Simulation summary

- intermetallic Ni3Fe [I4/mmm]: PBEsol DOS near EF (about ±0.2 eV) 0.985 states/eV per atom, mean magnitude of the group velocity on the Fermi surface 2.447 10⁵ m/s, spin polarisation in the vicinity of the Fermi level -67.33 %, largest local spin magnetic moment μ_spin 2.747 Bohr magnetons [experimental value: Ni3Fe (Pm-3m): ordered moment 2.75 μB (for Fe, neutron diffraction)]
- NbBiCs4Br4Cl8 [C2/m]: MACE-MPA-0 (machine-learned potential) cell volume per atom 40.6 Å³ per atom
- titanium tin selenide (TiSn2Se6) [P-3m1], substitutional In impurity at the Sn site, substituted fraction x = 1/8: PBE+D3(BJ) (remark: doubtful) net spin magnetization integrated over the cell 0.002 Bohr magnetons, largest local spin magnetic moment μ_spin 0.000 Bohr magnetons
- SiGe2N4 [I-42d], neutral vacant Si site, relative to the pure elements, supercell of 28 atoms: PBEsol formation energy E_f 10.76 eV
- strontium scandium zirconium oxide (SrSc2ZrO6) [Pmc2_1], neutral Sc self-interstitial, simulation box of 40 atoms: PBE net spin magnetization integrated over the cell 1 Bohr magnetons, largest local spin magnetic moment μ_spin 0.603 Bohr magnetons
- Si3H, sheet, with F for the outermost H: r²SCAN calculated direct gap Eg,dir 1.611 eV
- indium gold antimonide (InAuSb2) [R3m], (11-20) surface plane, 9.0 Å slab: PBE mean nearest-neighbour distance 2.718 Å, slab thickness between the outermost nuclei 8.017 Å, minimum distance between any two atoms 2.634 Å
- ordered W0.5Mo0.5S2 [P-3m1], substitutional P impurity at the S site (site 3 of 4), substituted fraction x = 1/32: PBE+D3(BJ) calculated width of the largest electronic gap close to EF 0.318 eV, calculated highest occupied to lowest unoccupied eigenvalue gap 0.000 eV [experimental value: undoped W0.5Mo0.5S2 (alloy, P63/mmc): band gap 1.4 eV (photoluminescence at ambient conditions)]